Crystal; Space group; Case; Functional; Remark; Volume [Å³ per atom]; experimental value
Hf2ZrNi4Si4; Immm; -; HSE06 hybrid DFT; -; 14; -
orthorhombic MnFeCoNi5; Amm2; -; GGA-PBEsol; -; 11; -
tetragonal BaAuSn3; I4mm; (001)-plane biaxial strain: -1%; r2SCAN meta-GGA; -; 28; unstrained BaAuSn3 (I4mm): volume 27.75 Å³/atom (293 K, diffraction)
orthorhombic YPtAlGe; Cmcm; -; BEEF-vdW; -; 20; -
triclinic BaSi7P10; P1; -; HSE06 hybrid DFT; -; 20; -
Pb2STe; R3m; -1% biaxial strain in the (0001) plane; GGA-PBEsol; -; 29; -
tetragonal Ca3BeN2O; P4/mmm; -; GGA-PBEsol; -; 14; -
cubic NaHg; Pm-3m; at 4 GPa; DFT-LDA; -; 20; NaHg (Cmcm) at ambient pressure: volume 25.26 Å³/atom (diffraction)
triclinic C5H3ClN2O2; P1; at 4 GPa; r2SCAN+D3(BJ)-ATM+SOC; -; 10; C5H3ClN2O2 (P1) at ambient pressure: volume 11.50 Å³/atom (100 K, diffraction)
orthorhombic Pt5Au; Cmmm; -; MACE-MPA-0 (machine-learned potential); -; 16; -
CuCr5Se8; F-43m; -; GGA-PBEsol; -; 20; -
tetragonal Na2MnSnSe4; I-4; uniaxial [001] strain of +1.2%; GGA-PBEsol; -; 28; -
monoclinic ordered Ga0.75Al0.25P; Cm; -; DFT-LDA; -; 20; -
rhombohedral Pb4Zn3S7; R3m; -; PET-OMat-S (machine-learned potential); doubtful: it relaxed to a cell whose proportions differ from the given one's by over 8%; 25; -
metacinnabar (HgS); -; -; DFT-LDA; -; 25; volume 25.05 Å³/atom (diffraction)
SrScAg2Ga2; P-3m1; -; TPSS; -; 22; -